Calculated properties

Task: estimate the PET-MAD-S 1.6 (machine-learned potential) result for Sc2InAl2N5 [R-3m, rhombohedral].
Answer: mean atomic volume 10 Å3/atom

Q: What does r2SCAN+SOC give for Mo2AuC [P63/mmc, hexagonal]?
A: The mean atomic volume is 14 Å3/atom.

Q: What does PET-OMat-S (machine-learned potential) give for Sr3Al2As3P [C2] (-2.4% uniaxial strain along [100])?
A: The mean atomic volume is 27 Å3/atom.

Task: estimate the LDA result for NbPt3S8 [P-3m1] (remark: doubtful: it relaxed to a cell whose proportions differ from the given one's by over 8%).
Answer: mean atomic volume 18 Å3/atom

Q: What does r2SCAN give for CeAu2In [Fm-3m]?
A: The mean atomic volume is 23 Å3/atom.
Measurements on CeAu2In (Fm-3m) find a volume of 22.28 Å³/atom (diffraction).

Task: estimate the MACE-MPA-0 (machine-learned potential) result for Sc2ZnO4 [R3m].
Answer: mean atomic volume 13 Å3/atom

Q: What does HSE06 give for LiFeI4 [I-4, tetragonal]?
A: The mean atomic volume is 43 Å3/atom.

Task: estimate the SevenNet-0 (machine-learned potential) result for Ga3AlN3As [Pm] (+2.4% biaxial strain in the (001) plane).
Answer: mean atomic volume 14 Å3/atom

Task: estimate the PET-OMAD-S (machine-learned potential) result for InAl4Sb5 [I-4m2, tetragonal] ((001) biaxial strain, ε = -0.8%).
Answer: mean atomic volume 30 Å3/atom

Task: estimate the r2SCAN result for open-framework silicon (Si24) [Cmcm, orthorhombic] ((010) biaxial strain, ε = +0.5%).
Answer: mean atomic volume 22 Å3/atom
When unstrained Si (Fd-3m) is measured, the volume is 20.02 Å³/atom (300 K, diffraction).

Task: estimate the HISS result for CoPSe (cobalt phosphoselenide) [Pmn21, orthorhombic].
Answer: mean atomic volume 15 Å3/atom

Task: estimate the LDA result for BaPbF6 [R-3m].
Answer: mean atomic volume 15 Å3/atom
Experimentally, it has a volume of 15.08 Å³/atom (diffraction).

Task: estimate the PET-MAD-S 1.6 (machine-learned potential) result for Y2Au2Ga [Cmmm].
Answer: mean atomic volume 22 Å3/atom

Q: What does r2SCAN+D3(BJ) give for MgZnAsI [R-3m, rhombohedral]?
A: The mean atomic volume is 24 Å3/atom.

Task: estimate the PET-OMAD-S (machine-learned potential) result for K4SSe [R-3m, rhombohedral].
Answer: mean atomic volume 35 Å3/atom

Task: estimate the r2SCAN+D4 result for Ga4Al2P3As3 [P-4m2, tetragonal] (ε_[100] = +4.5%, uniaxial).
Answer: mean atomic volume 22 Å3/atom